DFT results

Crystal  Space group  System  Method  Remark  Result  measured
lithium indium gallium sulfide Li2InGaS4  I-4  -  DFT-HSE06  -  volume 21.4 Å³/atom  -
CoPtZn2  Fm-3m  Cu substituting for Zn, 1 in 16  DFT-r2SCAN  -  density of states within about 0.4 eV of the Fermi level 0.451 states/eV per atom  -
Mo3WSe3Te5  P1  Br atom occupying a Te lattice site (site 2 of 5), substituted fraction x = 1/10  r2SCAN+rVV10  -  computed widest gap near the Fermi level 0.441 eV; computed gap between filled and empty levels 0.000 eV  -
TiAu2  I4/mmm  Cd substituting for Au, 1 in 18  PET-OMat-S (machine-learned potential)  -  substitution energy 0.96 eV  -
ilmenite SnZnO3  -  Ta atom occupying a Sn lattice site, substituted fraction x = 1/8  DFT-r2SCAN  -  computed widest gap near the Fermi level 2.268 eV; computed gap between filled and empty levels 0.000 eV  undoped SnZnO3 (R-3): optical gap = 3.7 eV (at an unstated temperature, by optical absorption)
intermetallic ScRh6Ga5  Cmmm  -  DFT-HSE06  -  computed band gap 0.00 eV  -
Hf3BSe3  P21/m  -  SevenNet-l3i5 (machine-learned potential)  -  lowest optical phonon at the zone centre (negative if imaginary) 52.66 cm⁻¹  -
HfNi4Al3  R-3m  Ge substituting for Al (8-fold site), 1 in 12  DFT-r2SCAN  -  lattice constant a 4.141 Å; lattice constant c 20.80 Å; mean distance from the doped site to its 8 nearest neighbours 2.473 Å; change in volume per atom 0.291 %  -
La2FeAlO6  I4/m  (100) surface, 10.8 Å film  DFT-HSE06  not the ground state  mean distance to the nearest neighbour 1.990 Å; distance between the film's outermost nuclei 10.15 Å; shortest distance between two atoms 1.808 Å  -
lanthanum yttrium lutetium oxide La2Y3LuO9  P3m1  neutral interstitial Li atom, relative to the pure elements, supercell of 45 atoms  DFT-HSE06  doubtful: it includes the strain energy of another functional's geometry  formation energy 2.10 eV  -
yttrium silicide YSi3  I4/mmm  -  DFT-HSE06  -  density of states within about 0.4 eV of the Fermi level 0.299 states/eV per atom  -
intermetallic RhNi3Al4  P4/mmm  (110) facet, slab thickness = 4.1 Å  DFT-PBEsol  doubtful  density of states within about 0.2 eV of the Fermi level 0.709 states/eV per atom  -
mullite-type Al4Bi2O9  -  Zn atom occupying a Bi lattice site, substituted fraction x = 1/4  DFT-PBEsol  -  net spin moment of the cell 0.963 μB; largest spin moment on one atom 0.153 μB  -
sodium lithium antimonide NaLi2Sb  Fm-3m  (110) facet, slab thickness = 12.0 Å  r2SCAN+rVV10  doubtful: it includes the strain energy of another functional's geometry  surface energy 0.65 J/m2  -
intermetallic Ti3WRu2  P4/mmm  (110) facet, slab thickness = 6.5 Å  DFT-PBEsol  -  work function 4.69 eV  -
ZnCd3Ta2N6  C2/m  -  DD-r2SCANH  -  computed band gap 2.00 eV  -